Calculated properties

| Crystal | Symmetry | Method | Estimated E_abs (Ce³⁺, lowest 4f→5d) [eV] |
|---|---|---|---|
| NaBa4B10O18ClF2 | P21/c | r2SCAN+U ΔSCF, scaled to measurement | 4.15 |
| hexagonal LaHSiO3 | #190 | r2SCAN+U ΔSCF, scaled to measurement | 3.96 |
| Sr3La4O9 | Cc | r2SCAN+U ΔSCF, scaled to measurement | 2.68 |
| bastnäsite-(Y) (Y(CO3)F) | - | r2SCAN+U ΔSCF, scaled to measurement | 4.77 |
| rhombohedral Na2TlGdCl6 | #148 | r2SCAN+U ΔSCF, scaled to measurement | 3.69 |
| orthorhombic SrAl2Se4 | #66 | PBEsol ΔSCF, scaled to measurement | 3.24 |
| triclinic Sr8Ga16S31 | #1 | PBEsol ΔSCF, scaled to measurement | 3.04 |
| Sr2P2Se6 | P21/c | PBEsol ΔSCF, scaled to measurement | 3.12 |
| palmierite-type Sr3(PO4)2 | - | r2SCAN+U ΔSCF, scaled to measurement | 4.33 |
| CaWO4 | I41/a | r2SCAN+U ΔSCF, scaled to measurement | 3.49 |
| monoclinic BaPO3F | #14 | r2SCAN+U ΔSCF, scaled to measurement | 4.39 |
| triclinic Ba3SrSb2O9 | #2 | r2SCAN+U ΔSCF, scaled to measurement | 3.15 |